Calculated properties

| compound | space group | system | functional | remark | result | measured |
|---|---|---|---|---|---|---|
| ZnTe, doped with 10^19.25 cm⁻³ P, grown at 1000 °C with anion share 0.5 | - | - | Our DFT code (r²SCAN) | - | decimal logarithm of the hole number density per cubic centimetre 19.26; acceptor depth 0.0447 eV; log10 of the compensating charge concentration in cm⁻³ 12.78; supersaturation of the dopant -0.487 eV | - |
| KMgP | P4/nmm | - | r²SCAN+U, at the ground state's structure | - | predicted position of the Eu(II) 5d state below the host CB edge 0.91 eV | - |
| Ga-doped Ge with a doping level of 10^19.7 cm⁻³ and a growth temperature of 900 °C | - | - | VASP (PBEsol) | in holes, at the solubility limit | log10 of the doping limit per cubic centimeter 20.96 | - |
| AuBiRa | P6_3/mmc | - | r²SCAN+rVV10 | - | density 10.24 g/cm^3; formation energy ΔE_cp relative to the most competing phases -94 meV/atom; cohesive energy 3.52 eV/atom; DOS at E_F 0.04 per eV per atom | - |
| LuRbS2 | R-3m | - | DFT-r2SCAN | - | formation energy from the elements -2.10 eV/atom | - |
| delafossite copper aluminum oxide | R-3m | - | DD-r²SCANH with spin-orbit coupling | - | calculated VBM–CBM gap 3.95 eV | - |
| delafossite AgLuO2 | - | - | r²SCAN+rVV10 | - | magnetic moment per atom 0.00 μB per atom | - |
| AuLi2Na | Fm-3m | (111) face | PET-MAD | - | energy of the NH3 dissociation transition state, optimised and evaluated with a machine-learned interatomic potential 0.53 eV; E_ads(NH3, molecular) (MLIP energies and geometries) -0.55 eV; MLIP energy of adjacent coadsorbed NH3 fragments (MLIP-relaxed structures) -0.57 eV | - |
| sodium hexafluorobismuthate (NaBiF6) | R-3 | - | r²SCAN+rVV10 | - | electron band mass 1.28 m₀ | - |
| Y2Ni2I | P-3m1 | - | r²SCAN+rVV10 | - | magnetic moment per atom 0.00 μB per atom | - |
| α-AsRh2 | - | - | DFT-r2SCAN | - | volume per atom 15.4 Å³ per atom | - |
| BeGe2O7Sr2 | P-42_1m | - | DFT-r2SCAN | - | formation energy from the elements -2.61 eV/atom | - |
| C4MoReW2 | Pmm2 | - | DFT-r2SCAN | - | formation energy from the elements -0.13 eV/atom | - |
| L12 NaPb3 | - | (110) face | r²SCAN+rVV10 | - | surface energy σ 0.49 J/m2 | - |
| BeO4U | Cmcm | (110) face | r²SCAN+rVV10 | - | ionisation energy 7.57 eV | - |
| lithium aluminate (LiAlO2) | R-3m | - | DFT-r2SCAN | - | density 3.40 g/cm^3; formation energy ΔE_cp relative to the most competing phases 28 meV/atom; cohesive energy 5.65 eV/atom | LiAlO2 (phase not stated): density 2.55 g/cm³ |
| lanthanum cobaltite (LaCoO3) | R-3c | - | DFT-r2SCAN | - | volume per atom 11.0 Å³ per atom | LaCoO3 (Pm-3m): volume 11.15 Å³/atom (diffraction) |
| CuIn5Se8 | P-42m | - | DFT-HSE06 | - | calculated VBM–CBM gap 1.13 eV | CuIn5Se8 (P-42m): band gap 1.32 eV (film) |
| crystal of GaP with zinc doping of 10^16.75 per cm³, thermally annealed at 550 °C following 1000 °C growth at anion share 0.3 under hydrogen at 10^−1 bar | - | - | VASP (PBEsol with hybrid band edges) | - | decimal logarithm of the hole number density per cubic centimetre 16.73; acceptor depth 0.0451 eV; log10 of the compensating charge concentration in cm⁻³ 12.64; base-10 logarithm of the equilibrium solubility in cm⁻³ 19.68; supersaturation of the dopant -1.30 eV | - |
| Gd4K6O9 | C2/m | - | DFT-r2SCAN | - | magnetic moment per atom 0.00 μB per atom | - |
| Al38Ga9In1N48:O | - | - | HSE (32% exact exchange) | - | energy above the strain-free binary end members 17 meV per cation | - |
| rock-salt calcium selenide | - | - | DFT-r2SCAN | - | formation energy from the elements -2.32 eV/atom | formation enthalpy -1.908 eV/atom (single crystal, 298 K) |
| BaMg2Si2 | I4/mmm | (101) face | DFT-PBE | - | vacuum work function 2.12 eV | - |
| crystal of WSe2 with niobium doping of 10^19 per cm³, thermally annealed at 425 °C following 1000 °C growth at anion share 0.3 under hydrogen at 10^−3.5 bar | - | - | Our DFT code (r²SCAN) | in holes, at the solubility limit | log10 of the doping limit per cubic centimeter 21.02 | - |
| Li2MgN4Ti2 | P-4m2 | - | DFT-r2SCAN | - | density 3.18 g/cm^3; formation energy ΔE_cp relative to the most competing phases 156 meV/atom; cohesive energy 4.94 eV/atom | - |
| PaTe2 | P-3m1 | - | DFT-PBEsol | the magnetic order is undecided | magnetic moment per atom 0.33 μB per atom | - |
| Cs2GaP2Pt5 | P4/mmm | (001) face | r²SCAN+rVV10 | - | vacuum work function 2.30 eV | - |
| GaSb:Si ([Si] = 10^20.38 cm⁻³, growth temperature 520 °C, anion share 0.5) | - | - | Our DFT code (r²SCAN) | - | decimal logarithm of the hole number density per cubic centimetre 20.32; supersaturation of the dopant 0.235 eV | - |
| potassium germanium chloride (KGeCl3) | Pna2_1 | chlorine-site sulfur | r²SCAN+rVV10, against HSE06's band edges | - | acceptor ionization energy of the dopant 0.89 eV; depth ΔE of the deepest defect level from the closer of E_c and E_v 0.89 eV | - |
| L12 PtAu3 | Pm-3m | - | r²SCAN+rVV10 | - | magnetic moment per atom 0.00 μB per atom | - |
| CN-terminated Si-face 3C-SiC(111) under −3% strain | - | - | VASP (PBE) | counted from the hydrogen-terminated face | Δ(surface stress) -4.52 N/m | - |
| Rb3S4Ta | I-43m | - | r²SCAN+rVV10 | - | density 3.71 g/cm^3; formation energy ΔE_cp relative to the most competing phases 54 meV/atom; cohesive energy 4.34 eV/atom | - |